First-principles data

Compound	Symmetry	Case	Theory	Result	measured
Mn$_{3}$Sb$_{4}$O$_{6}$F$_{6}$	I$\bar{4}$3m	-	r2SCAN meta-GGA	magnetic moment 0.26 Bohr magnetons per atom	-
ordered W$_{0.75}$Mo$_{0.25}$Se$_{2}$	P$\bar{6}$m2	on the lattice of W3MoS8	DFT-LDA	harmonic mean of the directional hole effective masses 0.806 m_0	-
ordered Mg$_{0.5}$Zn$_{0.5}$O	Cm	-	r2SCAN meta-GGA	computed band gap 2.37 eV	Mg0.5Zn0.5O (alloy, P63mc): band gap 4.5 eV (film)
ordered In$_{0.5}$Ga$_{0.5}$N	R3m	at 1 GPa	DFT-LDA	computed band gap 0.30 eV	In0.5Ga0.5N (alloy, wurtzite, P63mc): band gap 1.75 eV (film, 295 K, optical absorption)
TiMoCN	R3m	-	DFT (PBE)	volume 10.1 Å³ per atom	-
AgIn$_{2}$Sn$_{2}$	Fmm2	at 4 GPa	DFT (PBEsol)	D(E) averaged from about 0.2 eV below to about 0.2 eV above E$_{F}$ 0.438 states/eV per atom	-
Ta3CrO8	Immm	-	DFT (PBE)	computed band gap 0.00 eV	-
NbZrTiO$_{6}$	P3m1	-	DFT (PBE)	formation energy -2.84 eV/atom	-
ordered Mg$_{2}$Si$_{0.5}$Ge$_{0.5}$	P4/mmm	+3% uniaxial strain along [100]	r2SCAN+D3(BJ)	strain-induced change in total energy 6.799 meV atom⁻¹; stress along the uniaxial loading direction (positive for tension) 3.415 GPa	-
MoReS4	P-6m2	-	DFT (PBE)	D(E) averaged from about 0.2 eV below to about 0.2 eV above E$_{F}$ 0.580 states/eV per atom	-
SrMnSbF	P4/nmm	-	DFT (PBE)	magnetic moment 0.00 Bohr magnetons per atom	-
GeSSe	P3m1	-	PBE+D3(BJ)	single-crystal elastic constant C33 33.25 GPa; single-crystal elastic constant C44 10.89 GPa	-